{"compound": "TiV5", "space_group": "C2/m", "method": "DFT-PBEsol", "mass per unit volume [g/cm^3]": 6.21, "ΔE vs. competing phases [meV/atom]": 43, "density of states at the Fermi level [per eV per atom]": 1.82}
{"compound": "chalcopyrite copper indium sulfide", "space_group": "I-42d", "method": "r²SCAN+rVV10", "formation energy [eV atom⁻¹]": -0.63, "experimental value": "formation enthalpy = -221.7 kJ/mol, or -0.5744 eV/atom"}
{"compound": "tetragonal La2BaH7", "space_group": "I4/mmm", "method": "DFT (r2SCAN)", "mass per unit volume [g/cm^3]": 4.71, "ΔE vs. competing phases [meV/atom]": 22, "cohesive energy [eV atom⁻¹]": 3.30, "density of states at the Fermi level [per eV per atom]": 0.16}
{"compound": "hexagonal CsMgCl3", "space_group": "P63/mmc", "method": "DFT (r2SCAN)", "mass per unit volume [g/cm^3]": 3.07, "ΔE vs. competing phases [meV/atom]": -31, "cohesive energy [eV atom⁻¹]": 3.54, "experimental value": "density = 3.09 g/cm³ (hexagonal, CsNiCl3 type, single crystal, X-ray density)"}
{"compound": "orthorhombic In4BaSe7", "space_group": "Pmn21", "method": "DD-r²SCANH with spin-orbit coupling", "calculated VBM–CBM gap [eV]": 2.60}
{"compound": "monoclinic SrBa3I8", "space_group": "Pm", "method": "the RPA on formation and cohesion (on r²SCAN's orbitals)", "ΔEf^RPA [eV atom⁻¹]": -2.06, "cohesive energy in the random-phase approximation [eV atom⁻¹]": 3.43}
{"compound": "hexagonal NiZr5Sb3", "space_group": "P63/mcm", "system": "(0001) surface, no spin", "method": "DFT (r2SCAN)", "vacuum work function [eV]": 3.31}
{"compound": "monoclinic WO5P", "space_group": "P21", "method": "r²SCAN+U+rVV10", "formation energy [eV atom⁻¹]": -2.30}
{"compound": "monoclinic Ga4Y2Ba6O15", "space_group": "P2/c", "method": "DFT (r2SCAN)", "shear elastic modulus [GPa]": 51, "elastic modulus [GPa]": 130}
{"compound": "tetragonal Pd6FeMn", "space_group": "P4/mmm", "system": "(100) surface", "method": "DFT (r2SCAN)", "surface energy γ [J m-2]": 1.77}
{"compound": "Th2Zn17-type Fe17Y2", "method": "r²SCAN+DMFT at 600 K with a fixed double counting", "magnetic-ion contribution to the states at the poorer edge of the DMFT gap (0 if there is no gap or a wide band sets it) [%]": 0.00, "DMFT lasting moment m averaged over the Fe sites [μB]": 1.29}
{"compound": "orthorhombic CuFe5Hf6", "space_group": "Immm", "method": "DFT (r2SCAN)", "V/N [Å3/atom]": 15.7}
{"compound": "cubic Ga2NiCo", "space_group": "Fm-3m", "method": "DFT (r2SCAN)", "V/N [Å3/atom]": 11.9}
{"compound": "GaInO3 II", "method": "a photovoltaic cell's simulation (drift-diffusion, with HSE06's gap and AMSET on r²SCAN's bands)", "photovoltaic efficiency η under lamplight [%]": 0}
{"compound": "triclinic sodium orthosilicate", "space_group": "P-1", "method": "DFT (r2SCAN)", "mass per unit volume [g/cm^3]": 2.69, "ΔE vs. competing phases [meV/atom]": -71, "cohesive energy [eV atom⁻¹]": 4.54, "experimental value": "density = 2.5 g/cm³"}
{"compound": "triclinic ErPSe4", "space_group": "P-1", "method": "hybrid DFT (HSE06)", "remark": "4f levels left out", "calculated minimum vertical gap between the valence and conduction bands [eV]": 2.22}
{"compound": "alpha-copper metavanadate", "method": "a test of r²SCAN+rVV10's magnetic order (no splitting calculated)", "remark": "not an altermagnet", "HSE06 mean altermagnetic band splitting [eV]": 0.000}
{"compound": "tetragonal NbRuSr2O6", "space_group": "I4/m", "system": "(100) surface", "method": "DFT (r2SCAN)", "surface energy γ [J m-2]": 1.39}
{"compound": "tetragonal barium manganese arsenide", "space_group": "I4/mmm", "method": "hybrid DFT (HSE06)", "calculated minimum vertical gap between the valence and conduction bands [eV]": 1.33}
{"compound": "ilmenite-type lithium metaarsenate", "method": "AFQMC on the volume (with the RPA's size correction and r²SCAN's curve)", "AFQMC bulk modulus [GPa]": 89.2, "equilibrium volume V0 from auxiliary-field QMC [Å3/atom]": 9.42, "experimental value": "volume = 9.48 Å³/atom (diffraction)"}
{"compound": "monoclinic SrSiN2", "space_group": "P21/c", "method": "r²SCAN+rVV10", "mass per unit volume [g/cm^3]": 4.38, "ΔE vs. competing phases [meV/atom]": -93, "cohesive energy [eV atom⁻¹]": 5.55}
{"compound": "orthorhombic Mn2CuO6", "space_group": "Pnnm", "system": "double counting: following, bands: r2scan, kelvin: 600", "method": "r²SCAN+DMFT at 600 K", "magnetic-ion contribution to the states at the poorer edge of the DMFT gap (0 if there is no gap or a wide band sets it) [%]": 0.00}
{"compound": "orthorhombic MoHoB4", "space_group": "Pbam", "method": "AMSET (on r²SCAN's bands)", "μn in the cell [cm²/(V s)]": 364.9, "hole mobility (μh) of the cell's absorber [cm²/(V s)]": 431.1}
{"compound": "monoclinic RuGaO4", "space_group": "P21/c", "system": "double counting: fixed, bands: pbesol, kelvin: 600", "method": "PBEsol+DMFT at 600 K with a fixed double counting", "magnetic-ion contribution to the states at the poorer edge of the DMFT gap (0 if there is no gap or a wide band sets it) [%]": 0.00}